Calculated properties

Ge substituting for Si (next to 5 Si, 4 V and 1 W) in TaV2W2Si10 (I4/mmm) (5% Ge) was studied in DFT-PBEsol, where its density of states within about 0.4 eV of the Fermi level equals 0.287 states/eV per atom.
A Si_Al center (next to 6 Al and 8 Cu) in Al4CoCu3 (P4/mmm) (1 out of 16) was studied in DFT-r2SCAN, where its density of states within about 0.4 eV of the Fermi level equals 0.218 states/eV per atom, its spin polarisation near the Fermi level equals 4.08 %, its net spin moment of the cell equals 2.692 μB and its largest spin moment on one atom equals 0.862 μB.
Within DFT-r2SCAN, a neutral Vac_Pd center in CoPd2Sc4Zn (R-3m) (32 atoms/cell) is found to have a density of states within about 0.4 eV of the Fermi level of 0.612 states/eV per atom.
As measured, CoPd (alloy, Fm-3m) has an ordered moment of 2 μB (for Co, neutron diffuse scattering). CoPd (P-6m2) was studied in MS1, where its density of states within about 0.4 eV of the Fermi level equals 0.692 states/eV per atom, its spin polarisation near the Fermi level equals -46.28 % and its largest spin moment on one atom equals 2.189 μB.